1. Ta2O5 (No. 15): HSE06 calculated band gap 3.90 eV [lab value: Ta2O5 (Amm2): band gap = 4.0 eV (powder, diffuse reflectance)]
2. LuCdF5 (Cc): PBE0 calculated least direct gap 7.29 eV, density 6.99 g/cm³, energy above competing phases 8 meV/atom
3. HfTaW2C (No. 123): r²SCAN density 15.98 g/cm³, energy above competing phases 174 meV/atom, cohesive energy 7.91 eV/atom, states at Fermi level 0.32 per eV per atom
4. Nb2Ge (No. 62): isotropic Eliashberg theory in r²SCAN superconducting temperature by isotropic Eliashberg theory 0.0 K [lab value: Nb2Ge (phase not stated): superconducting temperature = 1.9 K]
5. MgGa2SnAs4 (I-4): HSE06 calculated band gap 0.98 eV
6. Mg8GeSb(201) surface (No. 99): r²SCAN+rVV10 surface energy 0.81 J/m2
7. MnFeNi6 (No. 123): r²SCAN largest atomic moment 3.57 μB, magnetisation 1.44 T, size of the spin polarisation at Fermi level 30 %, lead of parallel spins over the best other order 63 meV per magnetic atom
8. BaLaMgTaO6 (No. 12): r²SCAN formation energy -3.39 eV/atom
9. LiNi12O13 (No. 12): r²SCAN+DMFT at 600 K with no U on the anions, paramagnetic, from the conductivity under 0.5 eV plasma energy of the conductivity under 0.5 eV by DMFT 1.64 eV
10. Ba4InO (No. 63): r²SCAN+rVV10, with independent particles film's extinction coefficient k at 365 nm 1.87, film's refractive index n at 365 nm 1.60
11. TeSeO4 (No. 9): r²SCAN+rVV10 bulk modulus 38 GPa
12. CaCu2SnO4 (C2/m): HSE06 calculated band gap 2.03 eV